Cu2(HCO3)(NO3)3 [P-1] / r²SCAN+U+rVV10 / computed minimum direct band gap 1.89 eV
monazite-type lanthanum orthoarsenate (110) surface [P2_1/c] / HSE06, with the vacuum from r²SCAN / ionisation energy (IE) of the most stable crystal face calculated with HSE06 8.45 eV
NiSc7I12 (10-10) surface [R-3] / r²SCAN+rVV10 / surface energy γ 0.24 J/m²
HfTi2B6 [R-3m] / r2SCAN / mass density 6.94 g/cm^3 / decomposition energy (negative if stable) 25 meV per atom / cohesion energy 6.95 eV atom⁻¹ / density of states at the Fermi energy 0.11 per eV per atom
BaRh2P4 [I4/mmm] / r2SCAN / mass density 5.85 g/cm^3 / decomposition energy (negative if stable) 52 meV per atom / cohesion energy 4.66 eV atom⁻¹ / density of states at the Fermi energy 0.45 per eV per atom
Zr8O7NS8 [P-4m2] / r2SCAN / mass density 5.54 g/cm^3 / decomposition energy (negative if stable) 85 meV per atom / cohesion energy 6.49 eV atom⁻¹ / density of states at the Fermi energy 0.22 per eV per atom
NdRuSi2 [P2_1/m] / r2SCAN / mean atomic volume 18.5 A^3/atom; vs experiment: volume = 18.17 Å³/atom (diffraction)
Ca3Ge4S7 [R3] / r²SCAN+rVV10 / magnetic moment 0.00 μB/atom
La16Ni7GaO24F16 [P-1] / r²SCAN+U / heat of formation -3.37 eV atom⁻¹
Hg3Bi4Sb2 [P-1], interstitial H / r²SCAN+rVV10 / single-atom hydrogen binding energy in the host -0.72 eV / change in cell volume induced by one extra hydrogen atom 7.1 Å^3 / net spin moment change of the simulation cell after inserting one hydrogen atom 0.00 μ_B
YGaO3 [Pna21], no spin / HSE06 / computed minimum direct band gap 4.87 eV / mass density 5.12 g/cm^3
Ta2Nb3C4 (31-2) surface [C2/m] / r2SCAN / work function φ 3.68 eV
Zn29PtTe24S6 [C2] / HSEsol / mass density 5.70 g/cm^3 / decomposition energy (negative if stable) 64 meV per atom
La9GaSe11 [C2] / r²SCAN+rVV10 / bulk modulus B0 68 GPa
Te6S3O20 [Pmn2_1] / r²SCAN+D4 / heat of formation -1.20 eV atom⁻¹
Ca2AlNbO6 [R-3] / r2SCAN / mass density 4.43 g/cm^3 / decomposition energy (negative if stable) 10 meV per atom / cohesion energy 6.40 eV atom⁻¹
ZnGaAl2SiN5 (100) surface [P2_1] / r2SCAN / surface energy γ 2.09 J/m²
WIrPt2 [I-4m2] / r2SCAN / mass density 21.27 g/cm^3 / decomposition energy (negative if stable) 84 meV per atom / cohesion energy 6.84 eV atom⁻¹ / density of states at the Fermi energy 0.61 per eV per atom
SnGe2Si [R3m] / r2SCAN / mean atomic volume 24.9 A^3/atom
Ti2Os3Si [P6_3/mmc] / r2SCAN / bulk modulus B0 259 GPa
LiMgPt2Ru3IrO16 [Imm2] / r2SCAN / magnetic moment 0.00 μB/atom
delafossite AgRhO2 / an optimally tuned hybrid (PBE-based) / tuned SR EXX fraction 14.6 % / spread of the WF selected for tuning 1.02 Å²
KHfO(AsO4) [Pna2_1] / r2SCAN / mean atomic volume 16.3 A^3/atom
GeSi [P-3m1] / r2SCAN / mass density 3.91 g/cm^3 / decomposition energy (negative if stable) 27 meV per atom / cohesion energy 4.24 eV atom⁻¹
Mg10(CN2)9BrCl [P3m1] / r²SCAN+rVV10 / sliding barrier ΔE_slide 0.83 meV/Å^2
Ta8NiPd [P4/mmm] / r2SCAN / magnetic moment 0.00 μB/atom
ScHfTaO6 [P4_2nm] / HSE06 / computed minimum direct band gap 5.23 eV / mass density 7.65 g/cm^3 / decomposition energy (negative if stable) 25 meV per atom
KBaMn3As3 [P4/nmm] / r²SCAN+rVV10 / modulus of rigidity 26 GPa / Young's modulus of elasticity 65 GPa
LiZn3S3Cl [Pmn2_1] / r²SCAN+rVV10 / mass density 3.54 g/cm^3 / decomposition energy (negative if stable) 43 meV per atom / cohesion energy 3.36 eV atom⁻¹
BaSc2O [Pm] / r2SCAN / bulk modulus B0 30 GPa
Ru4SeS7 [R3] / r2SCAN / heat of formation -0.67 eV atom⁻¹
ScHfRe3Al [P6_3mc] / PBEsol / heat of formation -0.42 eV atom⁻¹